{"compound": "ZnO", "space_group": "Imm2", "system": "N substituting for O, under -4.5% of biaxial strain in the (110) plane, 25% N", "method": "mBJ", "calculated largest eigenvalue gap in the neighborhood of the Fermi level [eV]": 0.776, "calculated E_LUMO − E_HOMO [eV]": 0.464, "lab value": "undoped ZnO (wurtzite, P63mc): band gap 3.37 eV (bulk)"}
{"compound": "Ni6Sn2BiSb", "space_group": "Pmm2, #25", "method": "PBEsol", "volume [A^3/atom]": 15.5}
{"compound": "ordered Hf0.5Ti0.5N", "space_group": "P2/m, #10", "system": "neutral V(N) (site 2 of 4), supercell size: 24 atoms, reference: pure elements", "method": "rev-vdW-DF2", "remark": "doubtful: it includes the strain energy of another functional's geometry", "formation energy E_f [eV]": 3.48}
{"compound": "cubic SrF2", "method": "rSCAN", "remark": "doubtful: it includes the strain energy of another functional's geometry", "formation enthalpy [eV per atom]": -4.23, "lab value": "formation enthalpy -1214 kJ/mol (298 K)"}
{"compound": "PdCoO2 delafossite", "system": "(11-20) facet, 7.2 Å thick layer", "method": "PBEsol+U", "electron work function [eV]": 4.89, "lab value": "PdCoO2 (R-3m): work function 7.8 eV (single crystal, (0001) face, scanning tunnelling microscopy)"}
{"compound": "Nb2S3Se", "space_group": "P-6m2", "method": "GFN1-xTB (tight binding)", "density of states within about 0.4 eV of the Fermi energy [states/eV per atom]": 1.025}
{"compound": "Ba2ZrTaO6", "space_group": "Fm-3m, #225", "method": "PBEsol", "formation enthalpy [eV per atom]": -3.19}
{"compound": "Nb4C3", "space_group": "R3m, #160", "system": "(11-20) facet, 4.7 Å thick layer", "method": "PBEsol", "γ_surf [J/m²]": 3.35}
{"compound": "WGeSi", "space_group": "I4mm", "system": "(100) surface, 6.6 Å film", "method": "PBE", "average nearest-neighbor distance [Å]": 2.594, "vertical distance between the film's topmost and bottommost nuclei [Å]": 5.218, "closest atom–atom distance [Å]": 2.539}
{"compound": "MnFe5", "space_group": "C2/m, #12", "system": "(100) facet, 6.8 Å thick layer", "method": "PBEsol", "net magnetization [Bohr magnetons per atom]": 2.07}
{"compound": "Ni2Pt6GeSi3", "space_group": "Pm", "method": "revTPSS", "remark": "doubtful: it includes the strain energy of another functional's geometry", "formation enthalpy [eV per atom]": -0.54}
{"compound": "InGa2AlO6", "space_group": "R3, #146", "system": "neutral V(Al), supercell size: 40 atoms, reference: pure elements", "method": "PET-OMat-S (machine-learned potential)", "formation energy E_f [eV]": 11.30}
{"compound": "AgCuAs2S2", "space_group": "Pmn21", "method": "PBE", "density of states within about 0.4 eV of the Fermi energy [states/eV per atom]": 0.095}
{"compound": "TaN", "system": "slab model of the (11-20) surface, t ≈ 7 Å, outermost Ta atoms replaced with Nb", "method": "HSE06", "calculated band gap [eV]": 0.00}
{"compound": "W2Se3S", "space_group": "Cm", "system": "sheet, 2 layers", "method": "r2SCAN", "calculated band gap [eV]": 1.34}
{"compound": "BaBiO2Cl", "space_group": "Cmcm, #63", "system": "(100) facet, 8.7 Å thick layer", "method": "r²SCAN+D3(BJ)", "ionisation energy [eV]": 4.82}
{"compound": "ZrRuO4", "space_group": "Cmmm, #65", "system": "neutral V(Zr), supercell size: 24 atoms", "method": "PBE", "remark": "doubtful: the moment doesn't fit the electron count, so bands are partly filled on this k-mesh", "total spin magnetic moment of the cell [μ_B]": 0.946, "maximum local spin moment [μ_B]": 0.993}
{"compound": "ordered Sn0.5Ge0.5O2", "space_group": "P2_1/c, #14", "system": "(010) facet, 9.4 Å thick layer", "method": "HSE06@PBE", "ionisation energy [eV]": 9.38}
{"compound": "NaLiTaNbO6", "space_group": "R3", "method": "r2SCAN", "K_0 [GPa]": 120}
{"compound": "CsTlBr3", "space_group": "Pm-3m", "method": "LDA", "formation enthalpy [eV per atom]": -1.43}
{"compound": "Y2AsBr3", "space_group": "P4/mmm", "system": "Se substituting for As, 1 in 4", "method": "PBE+rVV10L", "density of states within about 0.4 eV of the Fermi energy [states/eV per atom]": 0.178}
{"compound": "ordered InAs0.8Sb0.2", "space_group": "I-4m2, #119", "method": "PBEsol", "lowest zone-center optical phonon frequency (negative if imaginary) [1/cm]": 37.38}
{"compound": "NaLiO4", "space_group": "P2/m", "method": "MACE-MPA-0 (machine-learned potential)", "remark": "without LO-TO splitting", "maximum zone-center phonon frequency (no LO-TO splitting) [1/cm]": 1107}
{"compound": "W3MoSSe7", "space_group": "P3m1, #156", "system": "neutral V(W) (site 2 of 3), supercell size: 36 atoms", "method": "r²SCAN+D3(BJ)", "remark": "doubtful: the moment doesn't fit the electron count, so bands are partly filled on this k-mesh", "calculated E_LUMO − E_HOMO [eV]": 0.000}